Calculated properties

| Compound | Symmetry | Theory | Theoretical band gap [eV] | observed |
|---|---|---|---|---|
| monoclinic MgCaLiSiN3 | C2/m | hybrid DFT (HSE06) | 4.19 | MgCaLiSiN3 (C2/m): band gap 4.6 eV (powder, doped, UV/vis reflectance edge) |